Simulation summary

Within DFT-PBE, SnGe3Si2N8 (Pm) (biaxial ε∥ = +0.5%, (010) plane) is found to have an a-axis lattice constant of 8.077 Å, a b lattice parameter of 3.091 Å, a unit-cell edge length c of 8.179 Å, a density of 4.715 g/cc, a mean NN distance of 1.815 Å and a shortest bond length from Ge to its first coordination sphere of 1.853 Å.

Within DFT (LDA), Sr3ZrHfTiO9 (Amm2) (pressure: 5 GPa) is found to have a directional harmonic mean hole mass ⟨1/mh*⟩⁻¹ of 1.324 m0.

GaBP2 (P3m1) (biaxial ε∥ = +1%, (0001) plane) was studied in SevenNet-0 (machine-learned potential), where its volume per atom equals 15.8 Å^3/atom.

GeSi5N8 (I-4) (biaxial ε∥ = +1.5%, (100) plane) was studied in DFT-PBEsol, where its calculated band-gap energy equals 3.48 eV.

Within PBE+D3(BJ), Mo2S3Se (P-6m2) is found to have a density of 5.692 g/cc, a mean NN distance of 2.432 Å, an a-axis lattice constant of 3.179 Å, a unit-cell edge length c of 24.48 Å and an average Mo-site bond length (6 nearest neighbors) of 2.432 Å.

4H-SiC (P63mc before relaxation) was studied in rev-vdW-DF2, where its calculated band-gap energy equals 2.25 eV. In the lab, SiC (P63mc) shows a band gap of 3.27 eV (4H).

Within DFT-PBEsol, InCo3BiS2 (R-3m) (+3% biaxial strain in the (0001) plane) is found to have an a-axis lattice constant of 5.508 Å, a unit-cell edge length c of 13.01 Å, a density of 8.230 g/cc, a mean NN distance of 2.313 Å, a shortest bond length from In to its first coordination sphere of 2.689 Å and a longest In bond length in the first coordination shell of 2.689 Å.

Within PET-OMat-S (machine-learned potential), NiCuAl3 (I4mm) is found to have a minimum optical phonon frequency ω_min at the Γ point (imaginary modes negative) of 87.48 cm⁻¹.

NaLiLa2Se4 (P4/mmm) was studied in DFT-PBE, where its Hill shear modulus equals 26.65 GPa, its E_Hill equals 67.90 GPa, its second-order elastic constant C11 equals 94.95 GPa, its second-order elastic constant C12 equals 23.15 GPa and its second-order elastic constant C13 equals 17.77 GPa.

BaSrTiRuO6 (P4mm) was studied in DFT (LDA) (remark: doubtful), where its maximum spin magnetic moment on a single atom equals 0.001 μB.

Within DFT (LDA), Mg3PAs (Pmm2) (+3% biaxial strain parallel to (010), zero out-of-plane strain) is found to have a strain energy of 14.93 meV atom⁻¹ and a mean in-plane stress σ∥ (positive = tensile) of 3.308 GPa.

MnFe2Co2 (Fmmm) was studied in DFT-r2SCAN, where its electronic density of states near the Fermi level (within about 0.2 eV) equals 0.745 states/eV per atom, its DOS spin polarization near EF equals -28.97 % and its maximum spin magnetic moment on a single atom equals 2.795 μB.

CsGaTe2 (C2/c) was studied in DFT-PBEsol, where its volume per atom equals 38.5 Å^3/atom. Experimentally, it has a volume of 38.40 Å³/atom (diffraction).

Within DFT-r2SCAN, Sc2GaAlO6 (Cm) (on the lattice of In2GaAlO6) is found to have a mean NN distance of 1.920 Å and a mean first-shell distance at the Sc site of 2.149 Å.

SnSi3O8 (Fmm2) (on the lattice of GeSi3O8) was studied in DFT-r2SCAN, where its CBM effective mass equals 1.03 m0.

Mg2AgGe (F-43m) was studied in PET-OMat-S (machine-learned potential), where its second-order elastic constant C11 equals 28.32 GPa, its second-order elastic constant C12 equals 55.74 GPa and its second-order elastic constant C44 equals 15.36 GPa.